First-principles data

Crystal; Symmetry; System; expt.; Functional; Remark; Result
Al₄ScYN₆; Cm; C_N (site 2 of 4), 1 in 18; -; GGA-PBEsol; -; "lattice parameter along the a axis 5.728 Å; lattice parameter b 9.967 Å; c lattice constant 5.066 Å; avg. dopant–NN distance (4 neighbors) 2.026 Å; change in average atomic volume 0.855 %"
ordered AlSb₀.₅As₀.₅; P4̄m2; Se_As, 1 in 8; -; AM05; -; "calculated largest spacing between adjacent energy levels near the Fermi level 0.622 eV; calculated highest occupied to lowest unoccupied eigenvalue gap 0.000 eV"
cuprostibite (Cu₂Sb); -; -; volume = 16.28 Å³/atom (diffraction); GGA-PBEsol; -; average volume per atom 15.8 Å³ per atom
Nb2C; -; (10-10) film, about 11 Å thick, with Ti for the outermost Nb; -; DFT-LDA; -; WF 3.20 eV
Au₂Pd; -; thin (001)-oriented layer, about 12 Å thick; -; revPBE; -; density of states N(E) averaged over approximately E_F ± 0.2 eV 0.427 states/eV per atom
SnPbO₂; P4/nmm; two-dimensional crystal, 3 layers; -; PBE+D3(BJ); -; cleavage energy 0.50 J m⁻²
Na2MnCl4; Pbam; -; a = 6.93, b = 11.86, c = 3.86 Å (diffraction, on the paper's own axes), density = 2.53 g/cm³ (Sr2PbO4 type, single crystal, flotation in toluene); GGA-PBE; -; "lattice parameter along the a axis 6.967 Å; lattice parameter b 12.05 Å; c lattice constant 3.872 Å; mass density 2.480 g/cm^3; average distance from each atom to its closest neighbor 2.621 Å; closest atom–atom distance 2.498 Å"
ordered Zr₀.₅Ti₀.₅Br; P3m1; two-dimensional crystal, 1 layer; -; PBE+D3(BJ); doubtful; WF 4.11 eV
Mo3ReS8; -; sheet; -; PBE+SOC; -; WF 4.43 eV
ordered Hg₀.₂₅Mg₀.₂₅Zn₀.₅S₀.₅Se₀.₅; P1; -; -; GGA-PBE; -; calculated bandgap energy 0.99 eV
ordered Cs₀.₅Rb₂.₅AuGe₄; Pmm2; -; -; MACE-MPA-0 (machine-learned potential); -; "v_t (polycrystal) 1.386 km s⁻¹; Debye temperature from elastic wave velocities 141.2 K"
monoclinic ZrO₂; P2₁/c; (010) facet, 5.2 Å film; ZrO2 (monoclinic, P21/c): mean surface energy = 2.9 J/m² (surface enthalpy, hydrated surface, averaged over facets, calorimetry on nanoparticles); rigid-ion Morse (force field); -; surface energy 3.77 J m⁻²
InGaSe2; P-3m1; sheet, 1 layer; -; HSE03; doubtful; EA 4.13 eV
Ti2NP; R-3m; Se substituting for P, 14.3% Se; -; GGA-PBE; -; "lattice parameter along the a axis 3.192 Å; c lattice constant 17.02 Å; avg. dopant–NN distance (6 neighbors) 2.607 Å; change in average atomic volume 1.143 %"
ordered Mg₂Sn₀.₅Si₀.₅O₄; F4̄3m; -; -; GGA-PBE; -; effective mass of electrons 0.31 m0
ordered PbTe₀.₂₅Se₀.₇₅; Pm3̄m; -; -; revPBE; doubtful: it includes the strain energy of another functional's geometry; mixing enthalpy with respect to Fm3̄m PbSe and Fm3̄m PbTe 27.95 meV per atom
Ga₃AsSb₂; P3m1; Se_As, 1 in 4; -; PET-OMat-S (machine-learned potential); -; energy of substitution -0.14 eV
HfSiO₄; F4̄3m; (110) facet, 8.7 Å film; -; RPBE; -; EA 5.15 eV
MoW₆; C2/m; -; -; GGA-PBEsol; without LO-TO splitting; highest-frequency Γ mode without LO–TO splitting 239 cm⁻¹
ordered GeSe₀.₂₅S₀.₇₅; R3m; -; -; DFT-LDA; doubtful: it includes the strain energy of another functional's geometry; mixing enthalpy with respect to R3m GeS and R3m GeSe 6.887 meV per atom
B2 LuIr; Pm-3m; neutral Lu vacancy, 32-atom cell, Ir-rich; -; r²SCAN; -; defect formation enthalpy ΔH_f 2.45 eV
AlCoPt; I4mm; (100) facet, 6.9 Å film; -; GGA-PBEsol; -; total magnetic moment per atom 0.50 μB/atom
Heusler MnCo₂Si; Fm3̄m; -; band gap = 0 eV (full-Heusler, metallic, no gap); r²SCAN; -; calculated bandgap energy 0.00 eV
ilmenite-type ZnTiO3; R-3; (0001) surface, 18.4 Å film; bulk ZnTiO3 (R-3): band gap = 3.1 eV; DFT-LDA; -; calculated bandgap energy 3.12 eV